Task: estimate the r²SCAN result for CoPt3Ni2Si3 in P3m1, No. 156.
Answer: net magnetic moment μ 0.23 μB/atom

Task: estimate the HSEsol result for Pb2FeNbO6 in Pmm2, No. 25 (spins alternating (100) planes).
Answer: net magnetic moment μ 0.00 μB/atom

Task: estimate the vdW-DF-cx result for Mg2Mn3AlTe8 in R-3m, No. 166.
Answer: net magnetic moment μ 0.83 μB/atom

Task: estimate the r²SCAN result for Ba3V2P4O18 in P-1, No. 2.
Answer: net magnetic moment μ 0.00 μB/atom

Task: estimate the DFT-LDA result for CuCo2CrO4 in C2/m, No. 12 (-1% biaxial strain in the (001) plane).
Answer: net magnetic moment μ 0.51 μB/atom

Q: What does r²SCAN give for B2 CoTi in Pm-3m, No. 221?
A: The net magnetic moment μ is 0.44 μB/atom.

Q: What does GGA-PBE give for ordered Na0.5Li0.5NiO2 in C2/m, No. 12 (+2% biaxial strain in the (001) plane)?
A: The net magnetic moment μ is 0.25 μB/atom.

Q: What does GGA-PBE give for Mo2RhPtAl4 in R-3m, No. 166 (at 12 GPa) (remark: doubtful)?
A: The net magnetic moment μ is 0.13 μB/atom.

Task: estimate the GGA-PBE result for YFeNi3B in P6/mmm, No. 191.
Answer: net magnetic moment μ 0.00 μB/atom

Q: What does r²SCAN give for BaMn2As2O8 in R-3, No. 148?
A: The net magnetic moment μ is 0.00 μB/atom.

Task: estimate the GGA-PBEsol result for FeCoPtNi in Pmmm, No. 47 (-1.5% uniaxial strain along [010]).
Answer: net magnetic moment μ 1.39 μB/atom
Measurements on unstrained Fe0.25Co0.25Ni0.25Pt0.25 (alloy, Fm-3m) find a saturation moment per atom of 1.456 μB (50 K, isothermal magnetization curve).

Task: estimate the r²SCAN result for NaCr3Al4O12 in R-3, No. 148.
Answer: net magnetic moment μ 0.35 μB/atom

Task: estimate the r²SCAN result for Na4CuNiF8 in I4/mcm, No. 140.
Answer: net magnetic moment μ 0.21 μB/atom

Q: What does r²SCAN give for NaTi2Cr6O13 in R-3?
A: The net magnetic moment μ is 0.86 μB/atom.

Task: estimate the GGA-PBE result for Na3VP2 in Ibam, No. 72.
Answer: net magnetic moment μ 0.03 μB/atom

Q: What does DFT-LDA give for La2NiSnO6 in P4/mmm, No. 123?
A: The net magnetic moment μ is 0.07 μB/atom.

Task: estimate the BLYP result for FePd2Pt in Fmmm, No. 69 (spins ferromagnetic).
Answer: net magnetic moment μ 0.99 μB/atom

Q: What does PW91 give for Mo3Fe3In2 in R-3m, No. 166?
A: The net magnetic moment μ is 0.54 μB/atom.

Q: What does GGA-PBE give for Na2NiCoAs2 in P-4m2, No. 115?
A: The net magnetic moment μ is 0.28 μB/atom.

Q: What does GGA-PBEsol give for MnTi2SnO6 in R3, No. 146 (+1.5% biaxial strain in the (0001) plane, other dimensions held)?
A: The net magnetic moment μ is 0.50 μB/atom.

Q: What does GGA-PBEsol give for Hf2ZrV in Imm2, No. 44?
A: The net magnetic moment μ is 0.44 μB/atom.

Q: What does GGA-PBE give for rocksalt HoSb (on the lattice of HoBi)?
A: The net magnetic moment μ is 1.88 μB/atom.

Task: estimate the GGA-PBE result for NiCu2Be in P4/mmm (on the lattice of NiCu2Zn).
Answer: net magnetic moment μ 0.00 μB/atom

Q: What does GGA-PBE give for Fe3Ni3Si2 in Pmmm, No. 47 (+1% biaxial strain in the (100) plane)?
A: The net magnetic moment μ is 0.81 μB/atom.

Task: estimate the GGA-PBEsol result for VO2 in I4/mmm, No. 139 (+3% uniaxial strain along [001], other dimensions held).
Answer: net magnetic moment μ 0.33 μB/atom

Task: estimate the r²SCAN result for Bi2Ni2Ga2O9 in Pbam, No. 55.
Answer: net magnetic moment μ 0.13 μB/atom

Task: estimate the GGA-PBEsol result for Cu2FeSnS4 in Fmm2, No. 42 (+1.5% uniaxial strain along [100]).
Answer: net magnetic moment μ 0.00 μB/atom

Task: estimate the DFT-LDA result for a two-dimensional (2D) nanosheet of CrOCl.
Answer: net magnetic moment μ 1.00 μB/atom

Q: What does optB88-vdW give for MnNi in Amm2, No. 38?
A: The net magnetic moment μ is 0.00 μB/atom.

Q: What does PBE+U give for Gd3La5Ir2Pb2 in F-43m, No. 216?
A: The net magnetic moment μ is 0.00 μB/atom.

Q: What does DFT-LDA give for Mn3AlC in Pm-3m, No. 221?
A: The net magnetic moment μ is 0.69 μB/atom.
In experiments on Mn3AlC (Pm-3m), the saturation moment per atom is 0.756 μB.

Q: What does DFT-LDA give for NbMoTiVO8 in Cm, No. 8?
A: The net magnetic moment μ is 0.08 μB/atom.